Computed values

RhSn2 (Cmce)
functional: MACE-MPA-0 (machine-learned potential)
volume: 20.7 Å3/atom
experiment: RhSn2 (I4/mcm): volume 19.25 Å³/atom (diffraction)